DFT results

## KLaIn₂Cl₆ (space group No. 146), neutral Cl vacancy (V_Cl) (site 2 of 2), 30-atom cell
HISS results
calculated largest Eg near the Fermi energy: 2.638 eV
calculated E_gap (HOMO-LUMO): 1.079 eV
total spin moment per cell: 1 μB
highest spin magnetic moment among all atomic sites: 0.148 μB

## GaAlAsSb (space group No. 1), neutral As-on-Al antisite (As_Al) (site 1 of 3), 36-atom cell
evGW@r2SCAN results
remark: doubtful: the step to a band edge, which was taken from another method's bands, may not hold here
calculated largest Eg near the Fermi energy: 0.562 eV
calculated E_gap (HOMO-LUMO): 0.562 eV

## Ge₂Si₅ (space group No. 12)
WC results
calculated largest Eg near the Fermi energy: 0.403 eV
calculated E_gap (HOMO-LUMO): 0.403 eV

## ZrTiGe2O8 (space group P2), neutral O vacancy (next to 2 Ge and 1 Zr), 24-atom cell
DD-r2SCANH results
calculated largest Eg near the Fermi energy: 3.757 eV
calculated E_gap (HOMO-LUMO): 3.757 eV

## hexagonal zinc selenide, Sc dopant on a Zn site (Sc_Zn), 1 in 24
hybrid DFT (HSE06) results
remark: doubtful: the moment doesn't fit the electron count, so bands are partly filled on this k-mesh
calculated largest Eg near the Fermi energy: 2.488 eV
calculated E_gap (HOMO-LUMO): 0.000 eV
total spin moment per cell: 0.750 μB
highest spin magnetic moment among all atomic sites: 0.548 μB
observed: undoped ZnSe (P63mc): band gap = 2.87 eV (single crystal, 15 K, optical transmission)

## ScIn₂CrS₆ (space group No. 146), neutral Li interstitial (Liᵢ), 40-atom cell
DFT (PBEsol) results
calculated largest Eg near the Fermi energy: 0.872 eV
calculated E_gap (HOMO-LUMO): 0.000 eV

## Cs₃CdH₅ (space group No. 140), K dopant on a Cs site (K_Cs) (8-fold site), 1 in 24
LC-ωPBE results
calculated largest Eg near the Fermi energy: 8.692 eV
calculated E_gap (HOMO-LUMO): 8.692 eV

## Al3PSb2 (space group Pm)
r2SCAN+D3(BJ)-ATM results
calculated largest Eg near the Fermi energy: 0.971 eV
calculated E_gap (HOMO-LUMO): 0.971 eV

## TaNO (space group No. 12), Pb dopant on a Ta site (Pb_Ta) (next to 4 N and 2 O), 1 in 16
DFT (r2SCAN) results
remark: doubtful
calculated largest Eg near the Fermi energy: 1.476 eV
observed: undoped TaNO (C2/m): optical gap = 2.15 eV (roughly, at an unstated temperature)

## LiNb₃O₈ (lithium triniobate) (space group No. 8)
DD-RSH-CAM results
calculated largest Eg near the Fermi energy: 5.014 eV
calculated E_gap (HOMO-LUMO): 5.014 eV
observed: LiNb3O8 (P21/c): band gap = 3.71 eV (powder, diffuse reflectance)

## JBW zeolite silica, F dopant on an O site (F_O) (site 2 of 4), 1 in 24
hybrid DFT (HSE06) results
remark: doubtful: the cell's symmetry or starting geometry may have kept it from a lower structure
calculated largest Eg near the Fermi energy: 3.484 eV
calculated E_gap (HOMO-LUMO): 2.653 eV
highest spin magnetic moment among all atomic sites: 0.135 μB
observed: undoped SiO2 (quartz, P3121): band gap = 9.0 eV (approximate)

## CdZn₅S₂Se₄ (space group No. 156), neutral S vacancy (V_S) (next to 3 Cd and 1 Zn), 36-atom cell
hybrid DFT (HSE06) results
calculated largest Eg near the Fermi energy: 2.310 eV
calculated E_gap (HOMO-LUMO): 2.310 eV

## In3Ga5N8 (space group Pm), neutral N interstitial, 32-atom cell
HISS results
calculated largest Eg near the Fermi energy: 2.081 eV
calculated E_gap (HOMO-LUMO): 2.081 eV
total spin moment per cell: 1 μB
highest spin magnetic moment among all atomic sites: 0.268 μB

## Rb3NaRu2O8 (space group P-3m1)
r2SCAN+rVV10 results
calculated largest Eg near the Fermi energy: 1.514 eV
calculated E_gap (HOMO-LUMO): 1.100 eV

## Cd2SnSiO6 (space group R3)
GW (G0W0 from r2SCAN) results
calculated largest Eg near the Fermi energy: 3.350 eV
calculated E_gap (HOMO-LUMO): 3.350 eV

## Cd₃HgZn₂S₆ (space group No. 156), Te dopant on a S site (Te_S) (site 5 of 6), 1 in 18
DD-r2SCANH results
calculated largest Eg near the Fermi energy: 2.204 eV
calculated E_gap (HOMO-LUMO): 2.204 eV

## beta-magnesium orthosilicate, Bi dopant on a Mg site (Bi_Mg) (site 1 of 3), 1 in 8
GW (G0W0 from r2SCAN) results
remark: doubtful
calculated largest Eg near the Fermi energy: 2.701 eV
observed: undoped Mg2SiO4 (forsterite, Pnma): band gap = 8.4 eV (single crystal)

## RbAuSe (space group No. 63), Hg dopant on an Au site (Hg_Au), 1 in 8
HSEsol results
calculated largest Eg near the Fermi energy: 0.871 eV
calculated E_gap (HOMO-LUMO): 0.871 eV
total spin moment per cell: 1 μB
highest spin magnetic moment among all atomic sites: 0.206 μB

## CdZn₂Te₃ (space group No. 9)
DFT (r2SCAN) results
calculated largest Eg near the Fermi energy: 1.521 eV
calculated E_gap (HOMO-LUMO): 1.521 eV

## Sr₂Cu₂SSeF₂ (space group No. 99)
SOGGA results
calculated largest Eg near the Fermi energy: 1.292 eV
calculated E_gap (HOMO-LUMO): 1.292 eV

## Al6P5As (space group C222), Hg substituting for Al (next to 1 As and 3 P), 1 in 24
DFT (r2SCAN) results
calculated largest Eg near the Fermi energy: 1.665 eV
calculated E_gap (HOMO-LUMO): 0.000 eV

## kesterite copper zinc germanium sulfide
HLE16 results
calculated largest Eg near the Fermi energy: 1.565 eV
calculated E_gap (HOMO-LUMO): 1.565 eV
observed: optical gap = 1.85 eV (kesterite, powder, 298 K, direct-transition Tauc plot, synthesized with 5% sulfur excess, diffuse reflectance)

## BeAg₂SiTe₄ (space group No. 82)
hybrid DFT (HSE06) results
calculated largest Eg near the Fermi energy: 1.793 eV
calculated E_gap (HOMO-LUMO): 1.793 eV

## CaFeSbO₅ (space group No. 15), neutral Fe vacancy (V_Fe), 32-atom cell
r2SCAN+rVV10 results
calculated largest Eg near the Fermi energy: 0.392 eV
calculated E_gap (HOMO-LUMO): 0.200 eV